Relaxed structures from a DFT study of interstitial B in PbSe (Fm-3m)

They can include metastable forms and reference structures, such as a clean host or a free molecule. Learned potentials proposed many of the starting structures, and made any amorphous part.

A periodic cell (BPb64Se64, charge +1), relaxed in r2SCAN+rVV10:
129
Lattice="-12.2813 0 12.2813 0 12.2813 12.2813 -12.2813 12.2813 0" pbc="T T T"
Pb -6.128 6.124 0.025
Pb -6.108 3.062 3.091
Se -3.012 3.052 3.079
Pb -9.194 6.148 3.091
Se -6.124 6.135 3.092
Pb -3.061 6.119 3.085
Pb -12.296 9.227 3.106
Se -9.211 9.245 3.073
Pb -6.138 9.193 3.08
Pb -15.309 12.24 3.087
Se -12.388 12.157 3.392
Pb -9.206 9.194 6.146
Pb -3.076 9.182 6.144
Pb -18.423 12.281 6.147
Pb -15.348 15.339 6.147
Pb -9.197 3.058 6.18
Se -6.125 3.066 6.164
Pb -12.263 6.125 6.156
Se -9.193 6.133 6.164
Pb -6.13 6.125 6.153
Se -3.053 6.132 6.159
Pb -15.344 9.195 6.156
Se -12.271 9.191 6.158
Se -6.13 9.201 6.154
Se -15.351 12.275 6.152
Se -9.194 12.281 6.151
Pb -6.13 12.275 6.157
Se -12.261 15.344 6.161
Pb -12.265 18.412 6.161
Pb -12.271 12.272 6.29
Pb -15.341 6.132 9.222
Se -12.264 6.128 9.227
Pb -9.199 6.118 9.228
Se -6.125 6.132 9.233
Pb -18.408 9.197 9.225
Se -15.335 9.207 9.229
Pb -12.266 9.2 9.229
Se -9.21 9.2 9.224
Pb -6.137 9.184 9.209
Se -3.067 9.191 9.214
Se -18.408 12.274 9.22
Pb -15.352 12.273 9.212
Pb -9.191 12.271 9.246
Se -6.13 12.27 9.241
Pb -3.125 12.261 9.158
Pb -18.417 15.338 9.221
Se -15.336 15.332 9.231
Pb -6.133 15.353 9.241
Pb -15.354 18.397 9.209
Se -12.265 18.403 9.246
Pb -9.183 18.4 9.247
Pb -12.275 21.41 9.162
Se -9.205 3.05 9.276
Pb -12.294 3.074 9.266
Pb -21.472 12.239 9.258
Pb -12.262 15.347 9.251
Se -9.196 15.338 9.26
Se -12.251 12.284 9.368
B -0.6 11.655 11.681
Se -12.377 3.356 12.194
Se -21.167 12.153 12.181
Se -2.563 12.175 12.202
Se -12.359 21.968 12.202
Pb -15.301 3.071 12.271
Se -15.337 6.127 12.301
Se -9.184 6.12 12.312
Pb -12.26 6.26 12.302
Pb -21.456 9.223 12.271
Se -18.405 9.189 12.297
Pb -15.336 9.2 12.297
Pb -9.183 9.216 12.299
Se -6.132 9.216 12.293
Se -12.256 9.334 12.309
Pb -18.268 12.272 12.294
Se -15.192 12.284 12.311
Pb -12.233 12.303 12.327
Se -9.064 12.264 12.291
Pb -6.151 12.257 12.279
Se -18.406 15.348 12.311
Pb -15.312 15.345 12.303
Se -6.141 15.338 12.304
Pb -21.388 15.424 12.336
Pb -9.152 15.377 12.321
Se -12.271 15.472 12.295
Pb -18.404 18.414 12.305
Se -15.32 18.401 12.3
Pb -12.275 18.381 12.289
Se -9.193 18.383 12.305
Pb -15.401 21.411 12.288
Pb -23.788 13.018 13.056
Se -12.258 6.122 15.381
Se -15.341 9.202 15.355
Pb -12.268 9.217 15.381
Se -9.207 9.227 15.361
Se -18.413 12.282 15.375
Pb -15.318 12.273 15.371
Pb -9.165 12.293 15.404
Se -6.158 12.277 15.369
Se -15.31 15.338 15.369
Se -21.417 15.401 15.435
Pb -18.38 15.373 15.402
Pb -12.247 15.379 15.414
Se -9.17 15.369 15.4
Pb -21.446 18.436 15.404
Se -18.396 18.428 15.374
Pb -15.323 18.401 15.384
Se -12.263 18.387 15.372
Pb -18.422 21.497 15.378
Se -15.355 21.469 15.365
Pb -21.391 12.307 15.455
Se -12.277 12.265 15.496
Pb -24.516 15.423 15.457
Se -12.272 9.213 18.431
Se -15.331 12.271 18.43
Pb -12.286 12.258 18.41
Se -9.2 12.276 18.413
Se -12.265 15.341 18.428
Pb -15.327 15.356 18.432
Pb -18.403 18.416 18.444
Se -15.337 18.416 18.443
Pb -21.471 21.499 18.428
Se -18.41 21.484 18.439
Se -18.394 15.344 18.457
Pb -21.449 15.37 18.47
Se -21.477 18.427 18.456
Se -15.348 15.343 21.499
Se -18.403 18.417 21.513
Se -21.481 21.47 21.494
Se -12.357 12.175 22

A periodic cell (BPb64Se64, charge +2, atomic moments summing to 0.5 μB), relaxed in r2SCAN+rVV10:
129
Lattice="-12.2813 0 12.2813 0 12.2813 12.2813 -12.2813 12.2813 0" pbc="T T T"
Pb -6.121 6.142 0.027
Pb -6.101 3.081 3.095
Se -3.02 3.074 3.081
Pb -3.057 6.149 3.096
Pb -9.183 6.166 3.102
Se -6.117 6.152 3.094
Se -9.2 9.249 3.083
Pb -6.117 9.208 3.097
Pb -12.281 9.253 3.147
Pb -15.292 12.265 3.139
Se -12.295 12.255 3.353
Se -12.268 9.221 6.14
Pb -3.073 9.198 6.148
Pb -18.413 12.293 6.15
Se -15.336 12.287 6.138
Pb -9.19 3.082 6.185
Se -6.122 3.084 6.162
Pb -12.255 6.142 6.158
Pb -6.126 6.147 6.16
Se -3.049 6.146 6.16
Se -9.19 6.152 6.168
Pb -15.345 9.206 6.16
Pb -9.186 9.206 6.167
Se -6.126 9.223 6.156
Se -9.18 12.293 6.183
Pb -15.345 15.365 6.16
Se -12.26 15.374 6.184
Pb -12.254 12.304 6.292
Se -12.262 6.132 9.236
Pb -9.184 6.149 9.226
Se -6.122 6.148 9.234
Pb -3.07 6.139 9.212
Pb -15.343 6.152 9.219
Pb -18.4 9.206 9.218
Se -15.334 9.224 9.228
Pb -12.259 9.223 9.238
Se -9.21 9.222 9.232
Pb -6.131 9.198 9.21
Se -3.068 9.208 9.212
Se -18.418 12.288 9.231
Pb -15.337 12.293 9.223
Se -6.148 12.29 9.24
Se -15.332 15.345 9.232
Pb -18.402 15.367 9.221
Se -12.26 18.403 9.247
Pb -12.285 3.133 9.273
Se -9.201 3.073 9.264
Pb -21.422 12.265 9.274
Pb -9.189 12.291 9.253
Pb -12.259 15.366 9.254
Se -9.197 15.358 9.251
Se -12.262 12.292 9.351
B -0.761 11.512 11.511
Se -2.597 12.157 12.156
Se -12.403 21.952 12.151
Pb -15.288 3.134 12.277
Se -12.29 3.34 12.273
Se -15.326 6.131 12.3
Se -9.175 6.168 12.311
Pb -12.245 6.279 12.318
Se -18.418 9.222 12.296
Pb -15.322 9.222 12.301
Pb -9.179 9.236 12.308
Se -6.147 9.233 12.298
Pb -21.412 9.256 12.283
Se -12.266 9.335 12.295
Se -21.203 12.257 12.27
Pb -18.268 12.306 12.31
Se -15.207 12.29 12.297
Pb -12.232 12.314 12.327
Se -9.079 12.299 12.314
Pb -6.171 12.284 12.29
Se -18.379 15.375 12.304
Pb -15.307 15.367 12.303
Pb -9.134 15.408 12.327
Se -6.106 15.36 12.303
Pb -21.351 15.474 12.315
Se -12.247 15.474 12.316
Pb -18.396 18.43 12.307
Se -15.315 18.405 12.302
Pb -12.264 18.378 12.298
Se -9.191 18.441 12.307
Pb -15.432 21.396 12.303
Pb -23.915 12.908 12.924
Se -15.331 9.221 15.35
Se -12.254 6.167 15.388
Pb -12.256 9.235 15.379
Se -9.194 9.233 15.369
Se -18.383 12.293 15.384
Pb -15.311 12.29 15.372
Pb -9.14 12.311 15.422
Se -6.111 12.292 15.37
Se -21.455 15.377 15.39
Pb -18.385 15.384 15.397
Se -15.315 15.356 15.366
Pb -12.238 15.408 15.428
Se -9.172 15.379 15.392
Pb -21.443 18.442 15.406
Se -18.393 18.437 15.374
Pb -15.319 18.421 15.388
Se -12.256 18.438 15.371
Pb -18.407 21.51 15.391
Se -15.337 21.497 15.364
Pb -21.355 12.295 15.489
Se -12.248 12.301 15.479
Pb -24.532 15.473 15.491
Se -12.266 9.23 18.409
Pb -18.404 12.293 18.439
Se -15.324 12.289 18.408
Pb -12.276 12.281 18.387
Se -18.399 15.363 18.448
Pb -15.324 15.376 18.433
Pb -24.538 18.429 18.445
Pb -18.401 18.432 18.446
Se -15.331 18.428 18.441
Pb -21.454 21.508 18.438
Se -18.406 21.5 18.44
Se -9.197 12.291 18.456
Pb -21.45 15.386 18.462
Se -12.263 15.357 18.457
Se -21.471 18.437 18.452
Pb -15.44 12.295 21.4
Pb -24.539 21.394 21.405
Pb -18.41 15.379 21.523
Se -15.339 15.362 21.505
Pb -21.453 18.421 21.525
Se -18.401 18.43 21.515
Se -21.479 21.497 21.507
Se -12.398 12.153 21.954

A periodic cell (BPb64Se64, charge +3), relaxed in r2SCAN+rVV10:
129
Lattice="-12.2813 0 12.2813 0 12.2813 12.2813 -12.2813 12.2813 0" pbc="T T T"
Se -6.188 6.095 2.864
Pb -0.045 3.051 3.049
Pb -9.243 12.245 3.039
Se -3.109 3.06 3.07
Se -9.214 9.172 3.068
Se -12.305 12.267 3.06
Pb -6.671 5.612 5.613
Se -6.19 2.858 6.093
Se -9.419 6.098 6.096
Se -12.251 9.192 6.14
Pb -9.311 9.167 6.136
Se -9.23 12.237 6.121
Se -15.382 12.298 6.136
Pb -12.302 12.273 6.118
Pb -15.413 15.251 6.146
Se -12.337 15.343 6.13
Pb -9.289 15.284 6.101
Se -3.494 6.313 6.341
Se -5.938 8.763 6.346
B -5.164 7.088 7.121
Se -5.943 6.314 8.791
Se -9.213 3.062 9.174
Se -12.249 6.134 9.201
Pb -9.301 6.14 9.161
Se -15.353 9.198 9.211
Pb -12.297 9.214 9.218
Se -9.213 9.197 9.203
Se -3.055 9.208 9.228
Pb -0.006 9.218 9.224
Se -18.431 12.298 9.187
Pb -15.352 12.258 9.216
Se -12.293 12.272 9.196
Pb -9.244 12.284 9.191
Se -6.152 12.312 9.183
Pb -3.064 12.263 9.219
Pb -18.419 15.252 9.151
Se -15.359 15.335 9.205
Pb -12.279 15.319 9.198
Se -9.218 15.341 9.177
Pb -6.158 15.327 9.18
Se -12.228 18.409 9.197
Pb -9.218 18.402 9.183
Pb -6.176 9.356 9.365
Pb -15.187 18.376 9.379
Pb -9.233 3.051 12.238
Se -9.22 6.127 12.234
Se -18.433 15.341 12.227
Pb -9.25 15.314 12.249
Se -6.155 15.325 12.224
Se -9.233 18.407 12.229
Se -12.295 3.063 12.269
Se -15.365 6.133 12.314
Pb -12.285 6.122 12.281
Se -18.424 9.191 12.313
Pb -15.348 9.214 12.269
Se -12.289 9.197 12.276
Pb -9.246 9.199 12.283
Se -6.147 9.19 12.335
Pb -3.058 9.217 12.276
Se -21.505 12.268 12.26
Pb -18.446 12.272 12.265
Se -15.369 12.27 12.274
Pb -12.295 12.273 12.271
Se -9.224 12.263 12.258
Pb -6.163 12.275 12.265
Se -3.087 12.27 12.276
Pb -0.01 12.275 12.272
Pb -15.366 15.317 12.286
Se -12.298 15.345 12.267
Pb -3.068 15.329 12.273
Se -15.368 18.408 12.337
Pb -12.284 18.406 12.281
Se -12.286 21.48 12.277
Pb -9.232 21.499 12.266
Pb -18.429 18.407 12.358
Pb -6.155 15.215 15.209
Se -18.465 18.378 15.25
Pb -9.355 18.417 15.211
Pb -15.404 6.14 15.263
Se -12.332 6.127 15.346
Pb -9.282 6.108 15.284
Pb -18.427 9.165 15.253
Pb -12.283 9.198 15.319
Se -9.22 9.177 15.345
Pb -6.166 9.18 15.339
Se -18.443 12.235 15.337
Se -6.162 12.227 15.323
Pb -15.374 12.282 15.322
Se -12.308 12.262 15.34
Pb -9.257 12.255 15.307
Pb -3.076 12.266 15.333
Se -21.525 15.323 15.323
Pb -18.464 15.283 15.276
Se -15.387 15.339 15.346
Pb -12.316 15.313 15.314
Se -9.232 15.334 15.333
Pb -15.383 18.399 15.346
Se -12.337 18.405 15.332
Pb -12.299 21.498 15.332
Se -15.361 9.196 15.351
Se -15.365 21.474 15.376
Se -12.231 9.191 18.417
Pb -9.227 9.18 18.4
Pb -15.2 9.356 18.389
Se -9.243 12.228 18.401
Pb -18.447 12.344 18.4
Se -15.383 12.312 18.414
Pb -12.301 12.275 18.401
Se -18.465 15.238 18.382
Pb -9.357 15.216 18.409
Pb -15.385 15.326 18.407
Se -12.342 15.325 18.408
Pb -24.488 18.409 18.417
Se -21.598 18.377 18.382
Pb -18.456 18.39 18.391
Se -15.454 18.42 18.436
Pb -12.41 18.381 18.393
Se -18.404 21.39 18.442
Pb -15.365 21.479 18.421
Pb -18.469 24.435 18.379
Se -18.409 18.421 21.392
Se -12.29 12.27 21.477
Pb -9.233 12.267 21.489
Pb -12.293 15.329 21.496
Se -15.362 15.362 21.483
Pb -15.353 18.406 21.493
Se -21.469 21.476 21.482
Pb -18.426 21.479 21.482
Pb -18.453 18.383 24.436

A periodic cell (BPb27Se27, charge +1), relaxed in r2SCAN+rVV10:
55
Lattice="9.2109 0 -9.2109 0 9.2109 -9.2109 9.2109 9.2109 0" pbc="T T T"
B 10.146 9.23 -17.487
Se 9.441 9.213 -15.665
Pb 6.137 9.214 -15.283
Se 12.319 12.29 -15.309
Pb 15.382 12.318 -15.337
Pb 12.334 15.34 -15.297
Se 15.382 15.34 -15.331
Pb 12.547 9.217 -15.087
Se 9.228 6.115 -12.369
Se 9.232 12.305 -12.365
Pb 6.166 6.135 -12.255
Pb 3.144 9.214 -12.285
Pb 9.247 9.211 -12.302
Pb 6.161 12.284 -12.26
Se 15.371 12.265 -12.262
Se 12.301 15.34 -12.25
Se 6.204 9.205 -12.226
Pb 12.294 12.32 -12.248
Se 12.327 9.211 -12.121
Se 8.998 9.21 -9.422
Se 9.109 3.04 -9.308
Pb 9.12 6.07 -9.3
Pb 9.114 12.341 -9.307
Se 9.105 15.365 -9.315
Pb 12.201 3.157 -9.175
Se 6.05 6.115 -9.194
Se 12.179 6.116 -9.179
Pb 15.252 6.119 -9.174
Pb 6.116 9.211 -9.176
Se 6.055 12.306 -9.188
Se 12.179 12.309 -9.174
Pb 15.251 12.301 -9.182
Pb 12.204 15.27 -9.169
Pb 12.115 9.214 -9.128
Se 2.756 9.213 -8.983
Se 14.951 9.214 -8.957
Pb 9.295 9.215 -6.303
Pb 9.243 3.158 -6.221
Se 9.243 6.117 -6.239
Se 9.245 12.312 -6.237
Pb 9.251 15.271 -6.218
Pb 3.115 3.088 -6.095
Se 6.177 3.082 -6.112
Se 3.103 6.14 -6.106
Pb 6.18 6.105 -6.119
Se 6.301 9.211 -6.097
Se 12.405 9.216 -6.02
Se 9.471 9.214 -3.462
Pb 9.247 6.12 -3.169
Pb 9.238 12.3 -3.169
Se 6.151 6.143 -3.058
Pb 6.15 9.207 -3.06
Se 3.097 3.083 -3.033
Pb 3.091 6.105 -3.031
Pb 8.485 9.174 -0.723

A periodic cell (BPb64Se64, charge +1), relaxed in r2SCAN+rVV10:
129
Lattice="-12.2813 0 12.2813 0 12.2813 12.2813 -12.2813 12.2813 0" pbc="T T T"
Se -12.06 12.285 2.763
Se -3.087 3.069 3.045
Pb -3.096 6.139 3.044
Se -6.159 6.139 3.051
Se -9.217 9.213 3.062
Pb -6.137 9.186 3.056
Pb -9.01 12.281 3.276
Se -6.143 3.073 6.129
Pb -3.071 3.067 6.114
Se -9.213 6.14 6.123
Pb -6.138 6.136 6.127
Se -3.076 6.14 6.108
Se -12.284 9.218 6.079
Pb -9.214 9.189 6.146
Se -6.146 9.21 6.128
Se -12.284 15.346 6.077
Pb -18.393 12.28 6.164
Se -15.32 12.28 6.183
Pb -12.222 12.282 6.196
Se -9.182 12.28 6.226
Se -12.252 12.282 9.076
Se -9.221 3.07 9.197
Pb -6.149 3.062 9.199
Se -12.296 6.136 9.151
Pb -9.225 6.139 9.19
Se -6.158 6.137 9.192
Pb -3.095 6.146 9.167
Se -15.367 9.199 9.176
Pb -12.302 9.188 9.158
Se -9.231 9.209 9.202
Pb -6.158 9.198 9.195
Se -3.086 9.221 9.181
Se -18.355 12.28 9.224
Pb -15.369 12.279 9.178
Se -6.122 12.279 9.24
Pb -3.109 12.275 9.174
Se -15.365 15.36 9.178
Pb -12.301 15.371 9.156
Se -9.23 15.352 9.202
Se -12.295 18.432 9.151
Pb -9.219 12.281 9.251
Pb -0.747 12.193 11.541
Se -12.357 3.001 12.203
Pb -12.347 6.087 12.214
Pb -15.407 9.187 12.242
Se -12.345 9.201 12.221
Pb -12.367 12.277 12.206
Pb -15.407 15.372 12.242
Se -12.345 15.368 12.219
Pb -12.346 18.451 12.216
Se -12.353 21.54 12.206
Pb -9.282 3.132 12.277
Se -15.413 6.132 12.252
Se -9.274 6.126 12.261
Pb -6.191 6.142 12.26
Se -18.481 9.216 12.27
Pb -9.285 9.205 12.265
Se -6.215 9.205 12.273
Pb -3.173 9.201 12.263
Pb -18.376 12.281 12.322
Se -15.499 12.283 12.289
Se -9.416 12.282 12.318
Pb -6.339 12.281 12.28
Se -18.483 15.347 12.27
Pb -9.282 15.355 12.264
Se -6.219 15.359 12.272
Pb -3.162 15.357 12.266
Se -15.412 18.435 12.251
Se -9.272 18.438 12.262
Pb -6.19 18.417 12.26
Pb -9.277 21.431 12.281
Se -21.808 12.285 12.519
Se -3.492 12.296 12.504
B -23.664 12.295 13.189
Se -12.258 12.282 15.169
Pb -12.285 3.131 15.279
Se -12.302 6.125 15.29
Pb -9.212 6.142 15.347
Se -15.36 9.211 15.312
Pb -12.298 9.206 15.281
Se -9.231 9.218 15.333
Pb -6.156 9.204 15.347
Pb -15.319 12.281 15.335
Se -9.231 15.343 15.332
Se -21.501 15.35 15.341
Pb -18.421 15.376 15.337
Se -15.36 15.351 15.313
Pb -12.299 15.355 15.284
Pb -6.159 15.357 15.344
Se -18.44 18.423 15.332
Pb -15.377 18.424 15.326
Se -12.301 18.439 15.292
Pb -9.212 18.418 15.347
Pb -12.279 21.433 15.284
Se -15.366 21.495 15.321
Se -18.345 12.28 15.365
Pb -9.203 12.28 15.366
Se -6.144 12.28 15.395
Pb -3.151 12.283 15.37
Pb -12.28 12.282 18.24
Se -12.279 9.208 18.347
Se -12.281 15.357 18.345
Pb -12.293 6.141 18.373
Pb -15.357 9.197 18.39
Pb -9.204 9.205 18.41
Se -15.314 12.279 18.439
Se -9.159 12.281 18.428
Pb -21.496 15.374 18.425
Se -18.427 15.351 18.41
Pb -15.356 15.362 18.392
Pb -9.206 15.357 18.408
Se -21.495 18.422 18.404
Pb -18.419 18.423 18.409
Se -15.358 18.421 18.39
Pb -12.293 18.419 18.375
Se -18.424 21.487 18.411
Pb -15.351 21.493 18.395
Pb -18.372 12.28 18.466
Se -12.024 12.296 21.095
Pb -12.281 9.199 21.39
Pb -9.163 12.283 21.421
Pb -12.28 15.359 21.402
Pb -15.375 18.411 21.45
Se -15.363 15.333 21.467
Pb -18.438 15.361 21.477
Pb -21.504 18.423 21.471
Se -18.439 18.423 21.473
Se -21.505 21.493 21.479
Pb -18.429 21.498 21.481

A periodic cell (BPb27Se27, charge +1), relaxed in r2SCAN+rVV10 with forces of up to 0.12 eV/Å left:
55
Lattice="9.2109 0 -9.2109 0 9.2109 -9.2109 9.2109 9.2109 0" pbc="T T T"
Pb 14.644 12.527 -16.059
Se 15.296 15.374 -15.405
Pb 9.159 6.172 -15.286
Se 9.149 9.119 -15.288
Pb 12.241 9.198 -15.288
Pb 9.082 12.244 -15.249
Se 11.922 12.24 -15.072
Se 15.592 12.187 -12.591
Pb 6.244 12.242 -12.407
Pb 6.202 6.173 -12.331
Se 6.2 9.118 -12.337
Se 9.27 6.084 -12.218
Pb 3.14 9.143 -12.222
Pb 9.285 9.15 -12.204
Se 12.341 9.158 -12.227
Pb 12.316 12.237 -12.188
Pb 9.292 15.321 -12.196
Se 12.342 15.325 -12.238
Se 9.352 12.224 -12.139
Se 6.423 12.24 -9.567
Se 6.185 6.149 -9.25
Se 15.402 9.18 -9.258
Pb 6.199 3.079 -9.213
Pb 3.119 6.13 -9.163
Pb 9.246 6.146 -9.155
Se 12.313 6.126 -9.174
Se 3.119 9.207 -9.16
Pb 6.202 9.196 -9.249
Pb 12.327 9.188 -9.164
Pb 9.305 12.238 -9.175
Pb 3.107 12.282 -9.174
Pb 0.058 9.141 -9.138
Se 9.26 9.161 -9.149
Se 12.362 12.255 -9.133
Se 9.253 15.322 -9.147
Se 9.276 3.034 -9.047
Se 5.945 3.079 -6.33
Pb 6.083 6.264 -6.194
Pb 15.288 9.196 -6.2
Se 6.096 9.278 -6.182
Pb 3.064 3.081 -6.082
Se 3.02 6.15 -6.092
Se 9.145 6.102 -6.075
Pb 12.189 6.175 -6.085
Pb 9.177 9.092 -6.07
Se 12.226 9.179 -6.084
Se 8.902 12.188 -5.904
B 7.063 12.105 -5.221
Se 6.201 6.102 -3.136
Pb 6.207 9.09 -3.102
Se 3.238 3.033 -3.004
Pb 3.121 6.143 -3.028
Se 9.275 9.15 -3.003
Pb 0.269 3.02 -2.801
Pb 6.19 6.174 -0.092

A periodic cell (BPb64Se64, charge +1), relaxed in r2SCAN+rVV10:
129
Lattice="-12.2813 0 12.2813 0 12.2813 12.2813 -12.2813 12.2813 0" pbc="T T T"
Se -6.148 6.113 3.016
Se -3.097 3.056 3.058
Se -9.215 9.238 3.056
Se -12.254 12.288 3.075
Se -6.166 3.072 6.105
Pb -3.139 3.083 6.121
Se -9.258 6.107 6.125
Pb -6.182 6.237 6.092
Se -3.118 6.15 6.111
Pb -0.04 6.154 6.118
Pb -3.126 9.142 6.129
Se -12.339 9.197 6.126
Pb -9.24 9.195 6.139
Se -6.174 9.255 6.099
Se -15.502 12.281 6.145
Pb -12.431 12.286 6.126
Se -12.308 15.348 6.121
Pb -9.32 15.408 6.112
Se -9.546 12.146 6.321
B -5.355 12.157 6.921
Se -5.974 12.253 8.802
Pb -6.157 3.084 9.135
Pb -6.15 9.145 9.148
Se -18.416 12.284 9.053
Pb -9.196 -0.002 9.196
Pb -12.28 3.096 9.186
Se -9.218 3.058 9.18
Se -12.308 6.144 9.192
Pb -9.24 6.141 9.187
Pb -3.071 6.141 9.204
Se -6.165 6.153 9.158
Se -15.371 9.212 9.187
Pb -12.295 9.205 9.194
Se -9.225 9.192 9.208
Se -3.084 9.206 9.195
Pb -15.353 12.285 9.207
Se -12.286 12.286 9.222
Pb -9.277 12.267 9.205
Se -15.367 15.349 9.189
Se -9.221 15.341 9.168
Pb -12.292 15.363 9.2
Se -12.304 18.423 9.19
Pb -9.235 18.416 9.196
Pb -12.288 21.472 9.2
Pb -2.92 12.282 9.361
Pb -18.427 12.285 12.127
Pb -9.234 3.102 12.249
Pb -6.157 6.153 12.238
Se -18.43 9.198 12.217
Se -6.144 9.212 12.235
Se -18.434 15.353 12.247
Pb -15.367 3.094 12.28
Se -12.298 3.071 12.257
Se -15.364 6.144 12.251
Se -9.224 6.149 12.258
Pb -12.29 6.156 12.262
Pb -15.358 9.21 12.262
Se -12.29 9.213 12.266
Pb -9.216 9.223 12.267
Pb -24.54 12.285 12.298
Se -21.48 12.289 12.298
Se -15.329 12.288 12.281
Pb -12.263 12.283 12.293
Se -9.192 12.283 12.322
Pb -6.102 12.276 12.327
Se -3.065 12.284 12.327
Pb -9.215 15.349 12.257
Se -6.151 15.337 12.266
Pb -15.354 15.358 12.265
Se -12.291 15.356 12.265
Se -15.363 18.423 12.254
Pb -12.286 18.425 12.267
Se -9.225 18.421 12.264
Pb -15.353 21.472 12.271
Se -12.288 21.498 12.269
Pb -9.211 21.479 12.268
Se -18.233 12.152 15.016
Se -6.107 12.263 15.206
Pb -18.441 15.412 15.236
Pb -12.307 3.101 15.319
Pb -15.371 6.139 15.319
Se -12.298 6.149 15.329
Pb -9.243 6.151 15.307
Pb -18.414 9.198 15.316
Se -15.348 9.191 15.332
Pb -12.287 9.224 15.338
Se -9.219 9.207 15.34
Pb -6.158 9.208 15.305
Pb -21.573 12.304 15.267
Pb -15.341 12.266 15.283
Pb -9.232 12.292 15.32
Se -15.387 15.34 15.335
Pb -12.293 15.349 15.338
Se -21.542 15.368 15.293
Se -9.235 15.362 15.321
Pb -6.163 15.384 15.306
Se -18.433 18.401 15.295
Pb -15.361 18.417 15.326
Se -12.293 18.422 15.329
Pb -9.228 18.435 15.324
Se -15.363 21.491 15.332
Pb -12.287 21.481 15.343
Se -12.226 12.282 15.356
Pb -3.083 12.278 15.362
Pb -19.219 12.912 17.624
Se -12.321 9.213 18.41
Pb -9.249 9.208 18.402
Pb -6.196 12.322 18.359
Se -12.29 15.335 18.402
Pb -15.387 15.422 18.432
Pb -9.249 15.379 18.397
Se -21.544 18.396 18.401
Se -15.386 18.414 18.394
Pb -12.307 18.427 18.399
Pb -18.462 18.516 18.374
Se -18.468 21.55 18.365
Pb -15.393 21.494 18.398
Pb -12.234 12.275 18.453
Se -9.347 12.263 18.45
Se -18.374 15.558 18.459
Se -15.754 12.251 18.587
Pb -18.409 15.423 21.448
Pb -18.443 21.496 21.443
Se -12.241 12.284 21.49
Se -15.355 15.348 21.484
Se -18.447 18.416 21.451
Pb -15.355 18.429 21.483
Se -21.51 21.489 21.474
Pb -18.439 18.43 24.532

A periodic cell (BPb27Se27, charge +3), relaxed in HSE06:
55
Lattice="9.2109 0 -9.2109 0 9.2109 -9.2109 9.2109 9.2109 0" pbc="T T T"
Se 9.204 9.198 -15.33
Se 12.593 12.663 -15.04
Se 15.059 15.014 -15.044
B 13.823 13.843 -13.807
Se 15.054 12.66 -12.574
Se 12.586 15.013 -12.568
Se 9.322 6.119 -12.297
Pb 12.274 6.142 -12.273
Se 12.317 9.075 -12.294
Pb 9.212 9.21 -12.299
Se 6.153 9.374 -12.268
Se 9.125 12.288 -12.28
Pb 6.175 12.294 -12.248
Pb 6.37 6.396 -12.055
Pb 12.077 12.046 -12.084
Se 12.308 6.119 -9.306
Se 6.143 12.29 -9.295
Pb 6.14 3.05 -9.162
Se 9.214 3.072 -9.209
Pb 3.045 6.138 -9.181
Pb 9.211 6.122 -9.214
Se 3.093 9.198 -9.219
Pb 6.123 9.212 -9.212
Se 9.223 9.184 -9.201
Pb 12.265 9.194 -9.241
Se 15.352 9.201 -9.182
Pb 9.203 12.257 -9.218
Se 9.219 15.325 -9.206
Se 6.127 6.12 -9.102
Se 12.289 12.284 -9.119
Pb 12.057 6.385 -6.363
Pb 6.34 12.048 -6.342
Se 6.218 2.957 -6.21
Pb 9.153 3.047 -6.156
Pb 0.031 6.14 -6.17
Se 2.983 6.27 -6.226
Pb 3.041 9.193 -6.171
Pb 9.181 9.195 -6.159
Pb 15.326 9.216 -6.15
Pb 12.237 12.277 -6.184
Pb 6.151 6.144 -6.149
Se 9.113 6.118 -6.116
Se 6.127 9.078 -6.108
Se 12.286 9.368 -6.138
Se 9.304 12.282 -6.136
Pb 0.05 3.047 -3.071
Pb 9.174 6.148 -3.054
Pb 6.142 9.206 -3.072
Se 9.24 9.199 -3.073
Pb 12.273 9.213 -3.097
Se 2.999 2.956 -2.994
Se 6.235 6.278 -2.978
Pb 3.055 3.045 -0.06
Pb 6.16 6.15 -0.042
Pb 9.196 9.206 -0.017

A periodic cell (BPb27Se27, charge +2, net moment 1 μB), relaxed in HSE06:
55
Lattice="9.2109 0 -9.2109 0 9.2109 -9.2109 9.2109 9.2109 0" pbc="T T T"
Pb 9.848 9.826 -17.792
Se 12.281 12.309 -15.352
Se 15.353 15.347 -15.384
Pb 6.151 9.191 -15.302
Pb 12.385 9.232 -15.253
Pb 15.392 12.303 -15.315
Pb 12.34 15.36 -15.296
Pb 9.222 6.189 -15.202
Pb 9.242 12.385 -15.164
Se 9.128 9.239 -15.089
Se 9.175 6.095 -12.267
Pb 3.124 9.192 -12.273
Se 6.08 9.187 -12.344
Se 12.216 9.211 -12.266
Se 15.326 12.27 -12.309
Pb 9.236 15.264 -12.326
Se 12.249 15.346 -12.281
Pb 15.338 15.323 -12.297
Pb 9.214 3.132 -12.188
Pb 9.215 9.233 -12.182
Se 9.174 12.249 -12.214
Pb 12.32 12.303 -12.245
Se 15.802 9.065 -9.363
Se 3.341 9.235 -9.293
Se 9.106 15.908 -9.318
Pb 6.231 3.127 -9.21
Se 9.216 3.348 -9.201
Se 6.155 6.091 -9.248
Pb 3.221 6.187 -9.204
Se 12.29 6.2 -9.211
Pb 6.245 9.229 -9.209
Pb 12.329 9.276 -9.158
Se 6.209 12.25 -9.248
Se 12.313 12.338 -9.2
Pb 3.26 12.383 -9.183
Pb 6.097 15.263 -9.19
Pb 9.304 6.235 -9.121
Pb 9.326 12.319 -9.098
Se 9.412 9.425 -9.019
Se 6.164 3.075 -6.178
Se 6.158 9.212 -6.205
Pb 3.127 3.11 -6.087
Pb 6.14 6.115 -6.11
Se 3.065 6.19 -6.146
Se 9.211 6.202 -6.135
Se 12.279 9.238 -6.14
Pb 9.268 9.276 -6.099
Se 9.222 12.338 -6.109
Pb 6.007 9.214 -3.205
Pb 6.123 3.078 -3.09
Pb 3.105 6.115 -3.075
Se 6.111 6.127 -3.103
Se 3.033 3.074 -3.047
Se 9.058 9.064 -2.625
B 8.39 8.436 -0.823
